compound	symmetry	case	theory	average volume per atom [Å3/atom]	observed
SrIn4 intermetallic	I4/mmm, #139	-	HSE06	29.5	-
Zn2SnS2Se	P3m1	-	r2SCAN	25.8	-
Ga3B2NP4	R3m	-	PET-MAD-S 1.6 (machine-learned potential)	14.8	-
lead tin selenide (Pb3Sn2Se5)	Immm, #71	-	r2SCAN	28.6	-
magnesium mercury zinc sulfide (Mg2HgZn2S5)	R3m, #160	-	PBEsol	21.7	-
barium hafnium titanium oxide (Ba3HfTi2O9)	P-3m1, #164	-	mBEEF	13.3	-
TiNbRu6 intermetallic	P4/mmm, #123	-	PET-OMAD-S (machine-learned potential)	14.0	-
zirconium titanium silicide (ZrTi3Si4)	Cm, #8	[100] axis strained uniaxially by +1%	HSE06	15.4	-
Ga4AlAs3N2	C2	at 8 GPa	HSE06	16.1	-
NiAs-type AlAs	P63/mmc	-	PBEsol	18.0	AlAs (F-43m): volume = 22.67 Å³/atom (diffraction)
NbRu2Pt intermetallic	C2/m, #12	-	r2SCAN	14.8	-
Zr2ZnAl intermetallic	Pmmm, #47	-	r2SCAN	18.8	-
CaCdSi	P4/nmm	-	LDA	21.9	-
scandium niobium oxide (Sc2Nb2O7)	C2/m, #12	-	PBEsol	13.6	-
Cd2ZnS2Te	Imm2, #44	-	Stillinger-Weber (force field)	25.9	-
GeSi10C	P3m1, #156	-	GFN1-xTB (tight binding)	20.3	-
CsKH2I4	I422, #97	under 0.5 GPa pressure	PBEsol	35.9	-
Y3Au2In intermetallic	P4/mmm, #123	under biaxial strain of -1% in the (100) plane	MS-B86bl	24.1	-
RuTaCN	Amm2	-	HSE06	10.4	-
Sc2Zr2Si3GeAs4	Fmm2	-	HSE12s	18.3	-
In6P3BiSb2	P3m1, #156	-	HISS	30.0	-
CaCdOSe	P63mc, #186	-	MS1	21.5	-
TiSi2-type RuAl2	-	[010] axis strained uniaxially by -1.5%	HISS	13.3	-
Zn2LaCu intermetallic	F-43m, #216	-	LDA	18.0	-
Sr2CuZn intermetallic	R3m, #160	-	HSE06	34.0	-
Cu2Au	Immm	-	r2SCAN	13.6	-
BaLa3Pd	Pm-3m	-	SCAN+rVV10	40.4	-
Sn3GeO4	I4mm, #107	-	r2SCAN+rVV10	16.3	-
strontium copper indium silicide (Sr2Cu2InSi)	P4mm, #99	-	HSE06	24.4	-
Cd3Hg2S4Te	Imm2, #44	under 1 GPa pressure	LDA	25.8	-
α-Sn	Fd-3m	+0.5% biaxial strain in the (110) plane	PET-OMat-S (machine-learned potential)	37.1	unstrained Sn (Fd-3m): volume = 34.19 Å³/atom (diffraction)
zirconium titanium zinc nitride (ZrTiZnN)	P2/m, #10	-	r2SCAN+rVV10	14.5	-